orthorhombic K2NiAs2 (space group Cmcm) by r²SCAN -> volume per atom 28.0 A^3/atom [experiment: volume 26.32 Å³/atom (diffraction)]
tetragonal Fe3Pd (space group P4/mmm) by r²SCAN -> volume per atom 12.9 A^3/atom [experiment: Fe3Pd (Pm-3m): volume 13.91 Å³/atom (diffraction)]
TlPdSb2O8 (space group Immm) by HSE06 -> volume per atom 12.4 A^3/atom
trigonal Co7Ni (space group P-3m1) by r²SCAN -> volume per atom 10.7 A^3/atom
monoclinic Pa2VO6 (space group C2/c) by r²SCAN -> volume per atom 12.4 A^3/atom
tetragonal RbNa2CoO2 (space group I4/mmm) by r²SCAN -> volume per atom 16.9 A^3/atom
rhombohedral CsIn4I5 (space group R-3m) by r2SCAN+rVV10 -> volume per atom 43.6 A^3/atom
K2OsBr6 (space group C2/m) by r²SCAN -> volume per atom 31.1 A^3/atom [experiment: K2OsBr6 (Fm-3m): volume 30.35 Å³/atom (diffraction)]
rhombohedral Li2SrEuF6 (space group R32) by r²SCAN -> volume per atom 11.4 A^3/atom
monoclinic Cs3SrTlSn3 (space group P21/m) by r²SCAN -> volume per atom 46.8 A^3/atom
monoclinic FeO (space group C2/m) by r2SCANh -> volume per atom 11.4 A^3/atom [experiment: FeO (R-3m): volume 10.05 Å³/atom (10 K, diffraction)]
CaZnAs2 (space group Imm2) by r2SCAN+rVV10 -> volume per atom 20.7 A^3/atom